Calculated properties

compound & symmetry & case & theory & remark & result & measured \\
\hline
Hf3PtS8 & R-3m & - & PBE & - & formation energy -1.19 eV/atom & - \\
ordered Sn₀.₂₅Ge₀.₂₅Si₀.₅O₂ & Pm, monoclinic & +2% biaxial strain in the (010) plane & rigid-ion Morse (force field) & - & volume 9.7 Å³/atom & - \\
ClLiO₆Pt & P312, trigonal & - & PET-OMAD-S (machine-learned potential) & - & elastic constant C44 5.10 GPa; Poisson's ratio (Hill average) 0.344 & - \\
Na2Be3S4 & P-6m2 & - & PBEsol & - & shear modulus (Hill average) 19.11 GPa; Young's modulus (Hill average) 49.16 GPa; elastic constant C11 123.4 GPa; elastic constant C12 40.63 GPa; elastic constant C13 9.83 GPa & - \\
HfSi2O6 & C222 & - & PBE & doubtful & hole mass (harmonic mean over directions) 2.041 m_e & - \\
Ca₂CoSi₃ & Pnnm, orthorhombic & - & PBE & - & volume 19.0 Å³/atom & - \\
Ge3As4 & I-43d & - & PBE & doubtful: it includes the strain energy of another functional's geometry & formation energy 0.18 eV/atom & - \\
CoFe₂Mn & P3m1, trigonal & - & PBEsol & - & density of states within about 0.2 eV of the Fermi level 1.332 states/eV per atom; mean Fermi velocity 2.779 10⁵ m/s; Drude plasma energy (mean over directions) 5.858 eV; Drude plasma energy (in the basal plane) 5.957 eV; Drude plasma energy (along c) 5.655 eV; resistivity times mean free path, ρλ (mean over directions) 4.636 10⁻¹⁶ Ω m² & - \\
Al₂NP & R3m, rhombohedral & - & LDA & - & volume 14.6 Å³/atom & - \\
ordered Hg₀.₅Zn₀.₅S & P3m1, trigonal & -1% biaxial strain in the (10-10) plane & PET-OMAD-S+D3(BJ) (machine-learned potential) & - & energy relative to the unstrained cell 1.394 meV/atom; mean in-plane stress, positive in tension -1.030 GPa & - \\
ordered Mg₀.₂₅Zn₀.₇₅O & P3m1, trigonal & +3% uniaxial strain along [0001] & PBE & - & calculated smallest direct gap 1.164 eV & Mg0.25Zn0.75O (alloy, P63mc): band gap 3.83 eV (film, optical absorption) \\
AlB₅N₆ & P-62m, hexagonal & at 1 GPa & PBE+D3(BJ) & - & hole mass (harmonic mean over directions) 0.892 m_e & - \\
Bi3SbSeTe5 & Pm & - & PET-MAD-S 1.6+D3(BJ) (machine-learned potential) & - & volume 33.4 Å³/atom & - \\
Hf2TiS6 & - & sheet, +1% biaxial strain in its plane & vdW-DF & - & energy relative to the unstrained cell 2.276 meV/atom; mean in-plane stress, positive in tension 0.935 N/m & - \\
AuPdSn₈ & C222, orthorhombic & - & PBEsol & doubtful: it includes the strain energy of another functional's geometry & formation energy -0.21 eV/atom & - \\
Fe₂OSe & R-3m, rhombohedral & - & LDA & not the ground state & density of states within about 0.2 eV of the Fermi level 0.894 states/eV per atom; mean Fermi velocity 2.282 10⁵ m/s; spin polarisation near the Fermi level -51.60 %; largest spin moment on one atom 2.734 μB & - \\
AuCuIn & P3m1, trigonal & - & RPBE & - & density of states within about 0.2 eV of the Fermi level 0.331 states/eV per atom; mean Fermi velocity 9.719 10⁵ m/s & - \\
GeO₆Pb₂Zr & Amm2, orthorhombic & - & HSE06 & - & calculated smallest direct gap 3.634 eV & - \\
2H-CSi & P6₃mc, hexagonal & -1% uniaxial strain along [0001] & PBEsol & - & lowest optical phonon at the zone centre (negative if imaginary) 252.8 cm⁻¹ & - \\
KO₃Ta & R-3, rhombohedral & - & revTPSS & - & calculated smallest direct gap 4.753 eV & KO3Ta (Pm-3m): smallest direct gap 4.35 eV (single crystal, spectroscopic ellipsometry) \\
Fe₄Mn₃O₁₂Y & Immm, orthorhombic & - & PBE+U & - & net magnetic moment 0.20 μB/atom & - \\
C & Fmmm, orthorhombic & +2% uniaxial strain along [100], other dimensions held & optB88-vdW & - & energy relative to the unstrained cell 11.15 meV/atom; uniaxial stress, positive in tension 19.92 GPa & - \\
C₂In₂Mn₃Re₃ & P-4m2, tetragonal & - & WC & not the ground state & net magnetic moment 0.63 μB/atom & - \\
C₂SiZr & P6₃mc, hexagonal & - & LDA & - & volume 13.0 Å³/atom & - \\